Co4Mg3Ge (P4/mmm), under an applied pressure of 10 GPa | hybrid DFT (HSE06) | calculated bandgap energy: 0.00 eV
Ti2CoSb (P21/m) | PBEsol+SOC | electronic density of states near the Fermi level (within about 0.2 eV): 0.824 states/eV per atom
L12 Fe3Pt (Pm-3m), biaxially strained by +0.5% in the (111) plane | DFT (r2SCAN) | a-axis length: 3.731 angstrom | mass per unit volume: 11.60 g/cm^3 | average nearest-neighbor distance ⟨dNN⟩: 2.616 angstrom | minimum first-shell coordination distance d_min of Fe: 2.616 angstrom | d_max from Fe to its first coordination shell: 2.660 angstrom | lattice strain Δd/d0 of the (111) planes: -1.983 % [experimental value: unstrained Fe3Pt (Cu3Au type (L1_2), Pm-3m): a = 3.727 Å]
Sc4CdCu2Zn (R-3m), biaxially strained by +0.75% in the (0001) plane | DFT (r2SCAN) | lattice strain Δd/d0 of the (0001) planes: -0.424 %
Cs2LaRuO6 (Fm-3m) | MACE-MPA-0 (machine-learned potential) | formation energy from the elements: -1.82 eV/atom
Co6LiZnGa4 (I4/mmm), +0.5% biaxial strain in the (100) plane | DFT (LDA) | calculated bandgap energy: 0.00 eV
SrGaSiH (P3m1) | hybrid DFT (HSE06) | calculated bandgap energy: 0.95 eV
Au6CdBi (Pmm2) | DFT (PBEsol) | mass per unit volume: 16.69 g/cm^3 | average nearest-neighbor distance ⟨dNN⟩: 2.894 angstrom | a-axis length: 4.735 angstrom | length of lattice vector b: 6.093 angstrom | lattice parameter c: 5.185 angstrom | mean Cd-site bond distance (CN = 12): 2.954 angstrom
IrPtCo6Si4 (Pm), biaxially strained by -0.5% in the (001) plane | PET-OMat-S (machine-learned potential) | atomic volume: 11.7 Å³/atom
NaFeAlH6 (P312), -1.5% biaxial strain in the (0001) plane | hybrid DFT (HSE06) | a-axis length: 4.221 angstrom | lattice parameter c: 5.123 angstrom | mass per unit volume: 2.350 g/cm^3 | average nearest-neighbor distance ⟨dNN⟩: 1.673 angstrom | minimum first-shell coordination distance d_min of Fe: 1.585 angstrom | d_max from Fe to its first coordination shell: 1.585 angstrom
CuGaSiTe4 (I-4) | DFT (PBEsol) | θD from elastic constants: 210.4 K
LuMn2Sn2 (I4/mmm), -3% biaxial strain in the (100) plane | DFT (PBEsol) (remark: not the ground state) | electronic density of states near the Fermi level (within about 0.2 eV): 1.038 states/eV per atom | highest spin moment of any atom: 2.993 μB | strain energy: 9.381 meV atom⁻¹ | half-trace of the in-plane stress tensor (compression negative): -2.489 GPa
Pb5S6 (C2/m) | DFT (PBEsol) | mean Pb-site bond distance (CN = 6): 2.871 angstrom
Co5Al (P-62m), under an applied pressure of 8 GPa | DFT (LDA) | total magnetic moment per atom: 0.98 Bohr magnetons per atom
Ge5C7 (Cm), biaxially strained by -2.4% in the (001) plane | DFT (LDA) | calculated bandgap energy: 0.00 eV
hcp Co | WC | electronic density of states near the Fermi level (within about 0.2 eV): 0.848 states/eV per atom | near-EF spin polarization: -60.85 % | highest spin moment of any atom: 1.609 μB [experimental value: ordered moment = 1.71 μB (powder, for Co)]